DFT results

| formula | space group | case | theory | result | experiment |
|---|---|---|---|---|---|
| NC\|Si2\|CN at +2% strain with 20×10¹² holes per cm² | - | - | LDA (charged gate) | energy-gap Stark shift -2 meV; gate voltage V_g -5.85 V; capacitance-equivalent thickness (CET) 1.65 nm | - |
| InSe: monolayer InSe with 2 O added and 1 Se removed, structure 7251d4 | - | - | PBEsol | total energy change from the initial state -0.30 eV | - |
| hexagonal EuF3 | P63/mmc | - | r2SCAN | average volume per atom 12.3 Å³ per atom | EuF3 (Pnma): volume 12.74 Å³/atom (diffraction) |
| MoS2: monolayer MoS2 with 3 O and 1 Si added, structure f7639e | - | - | r2SCAN | total energy change from the initial state -0.10 eV | - |
| hexagonal AcRu2 | P63/mmc | (0001)-oriented surface | PBE | γ_surf 0.97 J/m² | - |
| HgMoO4 | C2/c | - | r2SCAN+D4 | net magnetic moment μ 0.00 μB per atom | - |
| rhombohedral MgAl2O4 | R-3m | (0001)-oriented surface | r2SCAN | γ_surf 0.11 J/m² | MgAl2O4 (spinel, Fd-3m): mean surface energy 1.8 J/m² (surface enthalpy, derived indirectly, oxide melt solution calorimetry) |
| orthorhombic Ag2GeS3 | Cmc21 | - | r2SCAN | average volume per atom 22.4 Å³ per atom | volume 22.06 Å³/atom (diffraction) |
| monoclinic WO2Cl2 | Cc | (100)-oriented surface | band alignment in G0W0 (on r2SCAN's bands) | G0W0 ionization potential 9.43 eV; EA (G0W0, most stable surface) 5.41 eV | - |
| tetragonal ThBeAsN | P4/nmm | - | HSE06+D3 | average volume per atom 16.4 Å³ per atom | - |
| K2Ca(CN2)2 | P-4 | - | HSE06 | calculated energy band gap 3.87 eV | - |
| rutile GeO2 | - | - | r2SCAN+rVV10 | density 6.26 g/cm^3; cohesive energy 5.16 eV per atom | density 6.239 g/cm³ (α, tetragonal, 293 K), cohesive energy 340.9 kcal/mol (rutile) |
| delafossite CuAlO2 | R-3m | (01-12) surface | r2SCAN+rVV10 | ionization energy 4.79 eV | - |
| cubic BeTe | F-43m | (110)-oriented surface | DD-RSH-CAM, with the vacuum from r2SCAN | ionisation potential of the most stable crystal face calculated with DD-RSH-CAM 5.78 eV; DD-RSH-CAM electron affinity 2.87 eV | - |
| +1.5% strained Pt3Au/Re/Ru(0001) surface at 120 °C | - | - | RPBE | lowest ΔE for place exchange with the second layer 0.93 eV | - |
| triclinic GeRu2Mo4Se8 | P-1 | - | r2SCAN+rVV10 | formation energy per atom -0.48 eV per atom | - |
| 50% ZnTe-alloyed ZnSe:Li (N_Li = 10^16 cm⁻³, T_growth = 800 °C, anion share = 0.5) | - | - | r2SCAN | log10 of the hole concentration in cm⁻³ 17.07; log10 of the number of compensating elementary charges per cm³ 12.15; log10 of the solubility limit in cm⁻³ 20.06; thermodynamic supersaturation -1.15 eV | - |
| InP: the InP(110) surface with 2 O and 4 H added, and 1 P removed, structure 776035 | - | - | r2SCAN | total energy change from the initial state -0.32 eV | - |
| orthorhombic CsBaAu2 | Pmmn | (001)-oriented surface | PBE | γ_surf 0.04 J/m² | - |
| cubic VCo2Zn | Fm-3m | - | r2SCAN | maximum on-site magnetic moment 1.35 μB; magnetic polarization J 0.00 T; modulus of the electron spin polarization P(E_F) 0.0 %; energy gain of the FM state over the most stable alternative spin configuration -87 meV per magnetic atom | - |
| cubic Ca3SbN | Pm-3m | - | evGW0 from r2SCAN | minimum direct band gap (evGW0) 1.57 eV | - |
| hexagonal AcNiAl | P-62m | - | r2SCAN | net magnetic moment μ 0.00 μB per atom | - |
| Re5Si3 | I4/mcm | - | r2SCAN | net magnetic moment μ 0.00 μB per atom | - |
| orthorhombic YNiAl4 | Cmcm | - | r2SCAN | formation energy per atom -0.58 eV per atom | formation enthalpy -327 kJ/mol (high-temperature direct synthesis calorimetry) |